When AuBiRbCl6 (C2) is calculated with r²SCAN+rVV10, the volume per atom is 32.2 Å³/atom. We ran DFT (r2SCAN) on Sn2PdLa5 (Pbam) and found that its volume per atom is 32.5 Å³/atom. We ran DFT (r2SCAN) on Ce3AmO8 (R-3m) and found that its volume per atom is 13.3 Å³/atom. When Ti2NpBa3O9 (P-3m1) is calculated with DFT (r2SCAN), the volume per atom is 14.1 Å³/atom. We ran DFT (r2SCAN) on PtZr2Si2 (C2/m) and found that its volume per atom is 17.1 Å³/atom. We ran DFT (r2SCAN) on Ag4Y3 (I4/mmm) and found that its volume per atom is 23.0 Å³/atom. We ran DFT (r2SCAN) on Al2Au5Ca2 (P4/mmm) and found that its volume per atom is 20.3 Å³/atom. When ScBa2O3Cl (P4/nmm) is calculated with DFT (r2SCAN), the volume per atom is 18.8 Å³/atom. When MgCaK2Br6 (P21/c) is calculated with r²SCAN+rVV10, the volume per atom is 30.3 Å³/atom. When Ga16Rh7Sc6 (Fm-3m) is calculated with DFT (r2SCAN), the volume per atom is 16.1 Å³/atom. When SrSn4Se6 (P1) is calculated with r²SCAN+rVV10, the volume per atom is 29.6 Å³/atom. When RhY7Br12 (R-3) is calculated with r²SCAN+rVV10, the volume per atom is 30.8 Å³/atom. When Al2MgSc3 (P4/mmm) is calculated with DFT (r2SCAN), the volume per atom is 20.4 Å³/atom. When Ti3Mg (P-6m2) is calculated with DFT (r2SCAN), the volume per atom is 18.4 Å³/atom. When SiH3Te (P-1) is calculated with r²SCAN+rVV10, the volume per atom is 18.4 Å³/atom. When Pd2Ni3V (Cmmm) is calculated with DFT (r2SCAN), the volume per atom is 12.3 Å³/atom. We ran DFT (r2SCAN) on ScRhPdGa (I-4m2) and found that its volume per atom is 15.3 Å³/atom. When Hf4InSn (Cmmm) is calculated with DFT (r2SCAN), the volume per atom is 21.7 Å³/atom. We ran DFT (r2SCAN) on Sr2Au5Al5 (Amm2) and found that its volume per atom is 20.6 Å³/atom. When CuBiRbCl6 (C2) is calculated with r²SCAN+U+rVV10, the volume per atom is 30.6 Å³/atom. When Al12Rh4Eu3 (P63/mmc) is measured, the volume is 17.26 Å³/atom (293 K, diffraction). When Al12Rh4Eu3 (P63/mmc) is calculated with DFT (r2SCAN), the volume per atom is 17.1 Å³/atom. We ran DFT (r2SCAN) on Zn20Ir2U (Fd-3m) and found that its volume per atom is 15.2 Å³/atom. We ran DFT (r2SCAN) on PtIr2Sc4 (R-3m) and found that its volume per atom is 18.8 Å³/atom. When Zr2Hf5Sc (Fmm2) is calculated with DFT (r2SCAN), the volume per atom is 22.8 Å³/atom.